Calculated properties

| crystal | symmetry | system | experiment | method | result |
|---|---|---|---|---|---|
| Hg₄BeS₄Te | Imm2 | - | - | HSE06 hybrid DFT | cell volume per atom 24.9 Å^3/atom |
| La₂NiP₂ | I4/mmm | +3% (100) biaxial strain, out-of-plane dimension fixed | - | DFT (PBEsol) | lowest q = 0 optical phonon frequency ν_opt (minus sign if imaginary) 58.99 1/cm |
| Ta₃Nb₂W | Cmmm | - | - | revTPSS | electronic density of states near the Fermi level (within about 0.4 eV) 1.183 states/eV per atom |
| europium disilicide (EuSi₂) | I4/mmm | - | EuSi2 (P6/mmm): volume = 21.24 Å³/atom (diffraction) | PET-OMat-S (machine-learned potential) | cell volume per atom 24.6 Å^3/atom |